First-principles data

PBEsol predicts that Lu2Co3Ru3B4 in Cmmm has a density of 10.43 g/cm^3, an average nearest-neighbor distance of 2.226 Å, a unit cell dimension a of 5.279 Å, a cell parameter along the b axis of 9.021 Å, a unit-cell edge length c of 5.839 Å and a mean interatomic distance between cobalt and its 4 nearest neighbouring atoms of 2.094 Å.
rSCAN gives an ultrathin sheet of CdAsO3 an E_vac − E_CBM of 6.0 eV.
PBEsol predicts that the Cu_i^{×} defect in CuSrP in P6_3/mmc (24-site supercell) has a maximum host-atom displacement of 0.436 Å.
PBE predicts that the (001) face of Al4Ni3 in C2/m (9.1-Å-thick slab) has a work function Φ of 4.4 eV.
PBE predicts that the Mo_Ti defect in MAX-phase Ti2CGe (substitution level 1/16) (remark: doubtful: the average over energy may be far from the value at the Fermi level itself, and can even change the other way) has an average DOS within approximately ±0.4 eV of the Fermi level of 0.441 states/eV per atom.
r2SCAN gives KSbS2 in C2/c a V/N of 30 A^3/atom.
rev-vdW-DF2 gives CrCl3 in C2/m a calculated E_gap of 1.5 eV. When CrCl3 (C2/m) is measured, the optical gap is 3.1 eV (monoclinic layered, optical transmission).
revPBE gives Li2AgP in P63/mmc (remark: doubtful: it includes the strain energy of another functional's geometry) a ΔH_f of -0.5 eV/atom.
SCAN predicts that the C_i^{×} defect in NbS in P-3m1 (Nb-rich environment, 36 atoms per supercell) (remark: doubtful: it includes the strain energy of another functional's geometry) has a ΔE_f of 2.5 eV.
r2SCAN gives an ultrathin sheet of MoO3-II in P2_1/m (2 layers thick) an E_vac − E_VBM of 8.9 eV. Measurements on MoO3 (Pnma) find an ionisation energy of 9.5 eV.
MACE-MPA-0 (machine-learned potential) gives Cr2CoAl in F-43m (remark: without LO-TO splitting) a highest optical phonon frequency at Γ of 326 cm^-1.
r2SCAN gives the (11-20) face of MoN in P6_3/mmc (7.1-Å-thick slab) an average DOS within approximately ±0.2 eV of the Fermi level of 0.561 states/eV per atom.
PBE gives the (001) face of PtRu2 in Immm (8.2-Å-thick slab) an average DOS within approximately ±0.2 eV of the Fermi level of 1.600 states/eV per atom.
EAM (force field) predicts that Co2Ni3Cu in Cm has a Hill shear modulus of 69.95 GPa, a polycrystalline Young's modulus (Hill) of 183.5 GPa, a highest Gamma-point phonon wavenumber of the calculated cell of 306.7 cm^-1, an energy relative to the composition-weighted average of Co5Cu and Ni5Cu in their Cm forms of 0.791 meV per atom, a ν (Hill average) of 0.312 and a polycrystalline longitudinal elastic wave velocity v_l of 5.377 km s⁻¹.
Stillinger-Weber (force field) predicts that Cd3ZnSe2STe in Pm has a bulk elastic modulus of 57 GPa.
r2SCAN predicts that the Hf_Ta defect in Al3Ta in Cmmm (substitution level 1/9) has a substitution energy E_sub of -0.3 eV.
PBE+D3(BJ) gives an ultrathin sheet of MoPI in P6_3mc (3 layers thick) an average DOS within approximately ±0.2 eV of the Fermi level of 0.394 states/eV per atom.
HSE06 gives Mg2SnSiN4 in I-4 a calculated smallest valence-to-conduction band gap at the same k-point of 3.734 eV.
r2SCAN gives SnGe2Si9 in Cm an electron effective mass of 0.27 m_0.
LDA gives an ultrathin sheet of 4Hb-TaSe2 (3 layers thick) an average DOS within approximately ±0.2 eV of the Fermi level of 0.592 states/eV per atom.
PBEsol predicts that Ga2NAs in R3m has a ΔH_f of -0.1 eV/atom.
r2SCAN predicts that the V_Ta^{×} defect (12-fold site) in Ta5As4 in I4/m (27-site supercell) has an average DOS within approximately ±0.4 eV of the Fermi level of 0.401 states/eV per atom.
PBEsol predicts that the (11-20) surface of wurtzite AgBr in P63mc (8.7 Å film) has an E_vac − E_CBM of 4.4 eV. As measured, AgBr (Fm-3m) has an electron affinity of 3.5 eV (p-type).
LDA gives the V_La^{×} defect (site 2 of 3) in YLa3O6 in Cm (30-site supercell) a total magnetic moment per cell of 3 Bohr magnetons and a maximum spin magnetic moment on a single atom of 0.279 Bohr magnetons.
PBEsol gives the (11-20) surface of CdGeP2 in R3m (6.0 Å film) a surface energy σ of 0.5 J/m2.
PET-OMAD-S (machine-learned potential) gives a sheet of NbWS2Te2 in Cm (1 layer) (remark: doubtful: it includes the strain energy of another functional's geometry) a ΔH_f of -0.6 eV/atom.
PBEsol predicts that F substituting for O (site 2 of 4) in BaSr2Hf3O9 in P4/mmm (1 in 18) has a unit cell dimension a of 4.114 Å, a unit-cell edge length c of 12.43 Å, an average distance from the dopant site to its 2 nearest neighbors of 2.239 Å and a ΔV_atom/V_atom of 0.657 %.
rev-vdW-DF2 gives Hf2SSe2Te in Pm a V/N of 26 A^3/atom.
PBE gives Al5Ga in C2/m an average DOS within approximately ±0.4 eV of the Fermi level of 0.400 states/eV per atom.
PBE gives Si3GeN4O2 in P1 a density of 3.216 g/cm^3, an average nearest-neighbor distance of 1.692 Å, a unit cell dimension a of 4.962 Å, a cell parameter along the b axis of 5.332 Å, a unit-cell edge length c of 5.344 Å and a mean interatomic distance between silicon and its 4 nearest neighbouring atoms of 1.715 Å.
LDA gives the Sb_S defect in a sheet of Pt3SSe5 (substitution level 1/4) a work function Φ of 5.8 eV.
PET-OMat-S+D3(BJ) (machine-learned potential) predicts that Au2Rb2I3Cl3 in P1 has a ΔH_f of -1.1 eV/atom.